Formula & Space group & Functional & Cell volume per atom [Å^3/atom] & measured \\
\hline
tetragonal niobium arsenide (NbAs) & I41md & r2SCAN & 17.6 & volume = 17.39 Å³/atom (diffraction) \\
orthorhombic calcium tin nitride (Ca7Sn3N2) & Cmmm & r2SCAN & 24.0 & - \\
cubic bismuth platinum sulfide (BiPtS) & P213 & r2SCAN & 21.4 & - \\
Ni5Zn2Sb & I4/mmm & r2SCAN & 12.1 & - \\
orthorhombic TaO(PO4) & Pnma & HSE06 & 14.6 & TaO(PO4) (P21/c): volume = 14.08 Å³/atom (diffraction) \\
tetragonal Mn-Fe-Al compound MnFe5Al6 & P4/mmm & r2SCAN & 12.9 & - \\
tetragonal Ti-Rh compound Ti2Rh3 & I4/mmm & r2SCAN & 14.7 & - \\
rhombohedral nickel mercury sulfide (Ni3Hg2S2) & R-3m & r2SCAN & 16.6 & - \\
tetragonal In4AsP3 & I-42m & r2SCAN+rVV10 & 26.1 & - \\
rhombohedral Sc-Pt-Hg compound Sc5Pt4Hg & R-3m & r2SCAN & 18.4 & - \\
orthorhombic indium aluminum phosphide (In2AlP3) & Imm2 & HSE06 & 23.8 & - \\
Rh3Te2 & Cmcm & r2SCAN & 18.0 & volume = 17.70 Å³/atom (diffraction) \\
monoclinic Ta-W compound Ta5W & C2/m & r2SCAN+rVV10 & 17.5 & - \\
triclinic copper vanadium oxide (CuV6O15) & P1 & r2SCAN+U & 11.9 & - \\
Hg5Se4S & P3m1 & r2SCAN+rVV10 & 28.3 & - \\
orthorhombic Ag3PSe4 & Pmn21 & r2SCAN & 24.4 & - \\
monoclinic Cu2In2Te3S & C2 & r2SCAN+rVV10 & 27.4 & - \\
hexagonal magnesium tin oxide (Mg2Sn3O8) & P63mc & HSE06 & 12.1 & - \\
alpha-Fe2SiO4 & - & r2SCANh & 10.8 & volume = 10.94 Å³/atom (153 K, diffraction) \\
tetragonal GeS2 & I-42d & rev-vdW-DF2 & 23.7 & volume = 22.88 Å³/atom (diffraction) \\
tetragonal lead lanthanum oxide (PbLa3O2) & I4/mmm & r2SCAN & 23.9 & - \\
orthorhombic barium magnesium silicide (BaMg4Si2) & Cmmm & r2SCAN & 23.7 & - \\
rhombohedral chromium nitride (Cr3N2) & R-3c & r2SCAN & 9.8 & - \\
monoclinic FePSe & P21/c & r2SCAN & 14.4 & - \\
V-phase Sc2AlSi2 & - & r2SCAN+rVV10 & 17.2 & - \\
rhombohedral neodymium iridium oxide (Nd6IrO12) & R-3 & r2SCAN & 15.2 & - \\
orthorhombic Cu2GeTe2Se & Imm2 & r2SCAN & 25.0 & - \\
orthorhombic Hg2SiO4 & Pnma & HSE06 & 16.3 & - \\
cubic PtAsP & P213 & r2SCAN+rVV10 & 16.7 & - \\
orthorhombic strontium nickel nitride (Sr3Ni7N4) & Immm & r2SCAN & 15.8 & - \\
Al8BC5 & Cm & r2SCAN+rVV10 & 11.8 & - \\
triclinic vanadium selenide (VSe5) & P-1 & r2SCAN+rVV10 & 27.4 & - \\